r2SCAN+rVV10 gives Bi4InSe7 [R-3m] a bulk modulus of 33 GPa.

r2SCAN+U gives ScMoO4 [#60] a bulk modulus of 184 GPa.

r2SCAN+U gives Ba2ZnGe2O7 [P-421m] a bulk modulus of 84 GPa.

r²SCAN predicts that V6GeC3 [P21/m] has a bulk modulus of 234 GPa.

r²SCAN predicts that Tc3Co [#194] has a bulk modulus of 298 GPa.

r²SCAN predicts that pyrite-type PdN2 has a bulk modulus of 67 GPa.

r²SCAN gives Sr3SiO5 [#140] a bulk modulus of 95 GPa.

r²SCAN predicts that RaRhP [#198] has a bulk modulus of 84 GPa.

r2SCAN+rVV10 gives NiRu3Ga4 [#47] a bulk modulus of 218 GPa.

r2SCAN+rVV10 gives Ag2CdSiSe3S [#8] a bulk modulus of 55 GPa.

r2SCAN+U predicts that Mn2Ge3O8 [#212] has a bulk modulus of 152 GPa.

r²SCAN predicts that L12 Cu3Au [Pm-3m] has a bulk modulus of 161 GPa. Experimentally, Cu3Au (Pm-3m) has a bulk modulus of 152 GPa.

r²SCAN gives Sc2TiN3 [#12] a bulk modulus of 240 GPa.

r2SCAN+rVV10 gives Gd3InO6 [R-3] a bulk modulus of 151 GPa.

r2SCAN+U predicts that ErCrO4 [#88] has a bulk modulus of 166 GPa.

PBEsol predicts that NaZnAl [Pnma] has a bulk modulus of 42 GPa.